Calculations on cubic magnesium silicide with LAK yield a volume per atom of 21.0 Å³ per atom. Experiment gives it a volume of 21.22 Å³/atom (diffraction). With r2SCAN meta-GGA, we obtain for Sc2Co21B6 (Fm-3m) a volume per atom of 10.1 Å³ per atom. Calculations on YVFe₁₁ (Imm2, #44) with r2SCAN meta-GGA yield a volume per atom of 13.3 Å³ per atom. Calculations on La₂O (P4/mmm, #123) with r2SCAN meta-GGA yield a volume per atom of 23.1 Å³ per atom. With r2SCAN meta-GGA, we obtain for TmNiSn (Pnma, #62) a volume per atom of 19.5 Å³ per atom. With r2SCANh, we obtain for Li₄Fe₃GaO₈ (R3̄m, #166) a volume per atom of 8.9 Å³ per atom. With r2SCAN meta-GGA, we obtain for ZrTa2C2 (C2/c) a volume per atom of 13.7 Å³ per atom. With HSE06 hybrid DFT, we obtain for Sr₂V₃O₉ (Cc, #9) a volume per atom of 13.3 Å³ per atom. With r2SCAN meta-GGA, we obtain for CaB2C4 (Amm2) a volume per atom of 11.3 Å³ per atom. With r2SCAN meta-GGA, we obtain for Dy₃Fe₆Ge₅ (Immm, #71) a volume per atom of 16.6 Å³ per atom. With r2SCAN meta-GGA, we obtain for ScNiSn (Pnma) a volume per atom of 18.0 Å³ per atom. When it is measured, the volume is 18.03 Å³/atom (diffraction). Calculations on Rh₄Zn₃As (Im3̄m, #229) with r2SCAN+rVV10 yield a volume per atom of 13.3 Å³ per atom. With HSE06 hybrid DFT, we obtain for Zn₅SeS₄ (I4̄m2, #119) a volume per atom of 20.6 Å³ per atom. With r2SCAN meta-GGA, we obtain for Li5IrZn2 (R-3m) a volume per atom of 15.1 Å³ per atom. Calculations on Ta4AlC3 (P63/mmc) with r2SCAN meta-GGA yield a volume per atom of 12.8 Å³ per atom. In experiments on Ta4AlC3 (P63/mmc), the volume is 12.64 Å³/atom (293 K, diffraction). Calculations on quadruple perovskite YCu₃Cr₄O₁₂ with r2SCAN+U yield a volume per atom of 9.6 Å³ per atom.